Computed values

According to DFT-PBEsol, InAl3As4 [Cm] (under uniaxial strain of +2% in the [001] direction, other dimensions fixed) has an energy relative to the unstrained cell of 3.459 meV/atom and a uniaxial stress, positive in tension of 2.357 GPa.
According to LDA (VWN), FeS [F-43m] has a net moment of 0.00 μB per atom.
According to PET-OMat-S (machine-learned potential), Cr3GeO8 [Pmmm] has a lowest optical phonon at the zone centre (negative if imaginary) of 113.1 cm⁻¹.
According to DFT-PBE, Ag2Li2Ta3NbO12 [R3] (ε_biax = -1.6% in the (0001) plane) has a computed band gap of 2.01 eV.
At the TPSS level, rock-salt tin selenide [Fm-3m] shows a shear modulus (Hill average) of 28.86 GPa, a Young's modulus (Hill average) of 73.06 GPa, an elastic constant C11 of 134.4 GPa, an elastic constant C12 of 10.76 GPa, an elastic constant C44 of 16.36 GPa and a Poisson's ratio (Hill average) of 0.266. As measured, SnSe (Pnma) has a Poisson's ratio of 0.37 (ultrasonic pulse echo). As measured, SnSe (α, Pnma) has a shear modulus of 16 GPa and a Young's modulus of 39 GPa.
According to DFT-PBE, KCu2NbSe4 [Ama2] (at 2 gigapascals) has a volume of 24.8 Å³ per atom. As measured, KCu2NbSe4 (Ama2) at ambient pressure has a volume of 25.42 Å³/atom (diffraction).
At the rVV10 level, W3MoS8 [P-6m2] shows a volume of 18.6 Å³ per atom.
According to optB88-vdW, AgGaSSe [R3m] has a volume of 23.5 Å³ per atom.
According to DFT-PBE, Cu2ZnSnO4 [I-4] has a lowest optical phonon at the zone centre (negative if imaginary) of -55.50 cm⁻¹.
According to DFT-HSE06, a freestanding sheet of HfMoTe4 (strained -0.8% along both in-plane axes) (remark: doubtful: the k-mesh, or the interpolation on it, may be too coarse) has a work function of 5.51 eV.
At the HSE06@PBE level, SrAgSeCl [P4/nmm] shows a computed smallest direct gap of 1.970 eV.
At the PET-OMat-S (machine-learned potential) level, NbTiGe2 [Pmmm] shows a bulk modulus of 133 GPa.